Calculated properties

AgCuAl (Cc) was studied in DFT-PBEsol, where its B0 equals 130 GPa.

Within DFT (LDA), B2 FeSi is found to have a B0 of 274 GPa. In experiments on it, the bulk modulus is 225 GPa (powder, experimental equation of state to 67 GPa).

Within DFT-PBEsol, Y2AgP2O (C2/m) is found to have a B0 of 100 GPa.

CoNi2Pt5 (I4/mmm) was studied in EAM (force field), where its B0 equals 244 GPa.

LaO2SbY (I4mm) was studied in MACE-MPA-0 (machine-learned potential), where its B0 equals 75 GPa.

Mo7Ta (P4/mmm) was studied in hybrid DFT (HSE06), where its B0 equals 279 GPa.

AsClSe (P2_1/m) was studied in rVV10, where its B0 equals 28 GPa.

Within DFT-PBEsol, Ca2O6PbW (C2/m) is found to have a B0 of 110 GPa.

Within DFT-PBEsol, GaHf3Ni2 (P4/mmm) is found to have a B0 of 145 GPa.

CHf2N4W3 (P3m1) was studied in DFT-PBEsol, where its B0 equals 337 GPa.

BeCN2 (I-4m2) was studied in DFT (LDA), where its B0 equals 132 GPa.

Within DFT (r2SCAN), Al4As3InSb2 (Imm2) is found to have a B0 of 63 GPa.